First-principles data

## scheelite-type SrMoO4 (space group I41/a)
PET-MAD (a learned potential that was trained on r²SCAN), at its own relaxed structure and not DFT's results
ΔE_f: -2.77 eV/atom
measured: formation enthalpy -370 kcal/mol (298 K)

## strontium aluminum niobate (Sr2AlNbO6) (space group Fm-3m, no. 225)
r²SCANh results
ΔE_f: -3.31 eV/atom

## calcite-type magnesium carbonate
r²SCANh results
ΔE_f: -2.23 eV/atom
measured: formation enthalpy -1112 kJ/mol (298.15 K, aqueous solubility measurements)

## C15 Ir2La
r2SCAN meta-GGA results
ΔE_f: -0.78 eV/atom

## CsTe3TmZn (space group Cmcm, no. 63)
HSE06 hybrid DFT results
ΔE_f: -1.28 eV/atom

## FeLa4Sb2Se10 (space group Pbcm, no. 57)
r²SCAN0 results
ΔE_f: -1.67 eV/atom

## tellurium tetrachloride (TeCl4) (space group C2/c, no. 15)
r²SCAN, corrected for spin-orbit coupling results
ΔE_f: -0.73 eV/atom
measured: formation enthalpy -324 kJ/mol, or -0.6716 eV/atom (298 K)

## Bi2Rb (space group Fd-3m, no. 227)
rev-vdW-DF2 results
ΔE_f: -0.37 eV/atom